GLLB-SC predicts that CdZnS2 (P63mc) has a calculated band-gap energy of 2.68 eV.

GLLB-SC gives YInAl2N4 (Pmmm) a calculated band-gap energy of 2.40 eV.

GGA-PBE gives AlNbO4 (P-4m2) (using the ScNbO4 cell parameters) a calculated band-gap energy of 1.77 eV.

GGA-PBEsol predicts that NbWAl10 (P312) (biaxial ε∥ = +1.5%, (0001) plane) has a calculated band-gap energy of 0.00 eV.

DFT-LDA predicts that CdI2-type HfS2 (biaxial ε∥ = +1.5%, (0001) plane) has a calculated band-gap energy of 0.71 eV. As measured, unstrained HfS2 (P-3m1) has a band gap of 1.96 eV (indirect).

PBE+D3(BJ) gives GeSi3O8 (C2) ((001) biaxial strain, ε∥ = +2%, ε⊥ = 0) a calculated band-gap energy of 4.57 eV.

GGA-PBEsol predicts that Cd4SnSiO8 (P2/m) (using the Cu4SnSiO8 cell parameters) has a calculated band-gap energy of 1.50 eV.

GGA-PBE gives Ta2N2PCl (Pc) a calculated band-gap energy of 0.00 eV.

r²SCAN predicts that chalcopyrite-type LiPN2 (biaxial ε∥ = -1%, (001) plane) has a calculated band-gap energy of 4.30 eV.

GGA-PBEsol gives In2Ga3AlAs6 (P3m1) (biaxial ε∥ = +1%, (0001) plane) a calculated band-gap energy of 0.00 eV.

GW (G0W0@PBE) gives NaCu3O2 (R-3m) (at 5 gigapascals) a calculated band-gap energy of 2.56 eV.

HSE06@PBE predicts that TlAlO2 (Fd-3m) (using the KAlO2 cell parameters) has a calculated band-gap energy of 3.51 eV.

DFT-LDA gives Mo2S3Se (P21/m) (biaxial ε∥ = -1.2%, (001) plane) a calculated band-gap energy of 0.78 eV. As measured, Mo2S3Se (alloy, P63/mmc) has an optical gap of 1.79 eV (1 layer, photoluminescence).

GGA-PBEsol gives CdMgTe2 (P-4m2) a calculated band-gap energy of 1.41 eV.

PBEsol0 predicts that CdMg3Te4 (P-4m2) has a calculated band-gap energy of 3.37 eV. In experiments on CdMg3Te4 (alloy, F-43m), the band gap is 2.8 eV (film).

HSE06@PBE gives Al2Ga2P2AsSb (Cm) ((100) biaxial strain, ε∥ = -1.5%, ε⊥ = 0) a calculated band-gap energy of 1.27 eV.

GGA-PBEsol predicts that MgVAsO6 (Cm) has a calculated band-gap energy of 2.19 eV.

GGA-PBE gives Zn3PbSn2P6 (P-4m2) ((100) biaxial strain, ε∥ = -3.6%, ε⊥ = 0) a calculated band-gap energy of 0.00 eV.

DFT-LDA predicts that HoP (Fm-3m) (remark: not the ground state) has a calculated band-gap energy of 0.00 eV.

r²SCAN predicts that MoO3 (Cmcm) has a calculated band-gap energy of 0.37 eV. Experiment gives MoO3 (Pnma) a band gap of 2.9 eV (crystalline).

HSE predicts that Na2PtO6 (R-3) has a calculated band-gap energy of 2.69 eV.

r²SCAN predicts that Fe2Ru3Ni3 (Pmmm) (-1.2% [010] uniaxial strain) has a calculated band-gap energy of 0.00 eV.

GGA-PBEsol predicts that CdSnO3 (C2/m) has a calculated band-gap energy of 0.75 eV. When CdSnO3 (Pnma) is measured, the band gap is 3.0 eV (powder).

GGA-PBE gives defect chalcopyrite CdGa2Se4 (I-4) a calculated band-gap energy of 1.33 eV. Experiment gives it a band gap of 2.43 eV.